Computed values

Q: What does MACE-MPA-0 (machine-learned potential) give for Pb2ZrSnO6 in R3m (biaxially strained by +1.6% in the (0001) plane)?
A: The V/N is 15.1 Å^3/atom.

Q: What does PBE give for Al2NP in R3m?
A: The V/N is 15.3 Å^3/atom.

Q: What does PBEsol give for ordered Ge0.5Si0.5O2 in P2_1/c (+1% strain applied along the [001] axis)?
A: The V/N is 8.8 Å^3/atom.

Q: What does PBE give for LaAgLi in P-6m2?
A: The V/N is 24.9 Å^3/atom.

Task: estimate the r²SCAN+D3(BJ)-ATM result for InOBr in Fddd.
Answer: V/N 17.8 Å^3/atom

Q: What does PBEsol give for cubic Sr2MgWO6?
A: The V/N is 12.3 Å^3/atom.

Q: What does PBE give for ZrSSe in R3m?
A: The V/N is 25.4 Å^3/atom.

Q: What does PET-OMAD-S (machine-learned potential) give for InGaO3 in R32?
A: The V/N is 11.2 Å^3/atom.
In the lab, InGaO3 (P63/mmc) shows a volume of 11.42 Å³/atom (diffraction).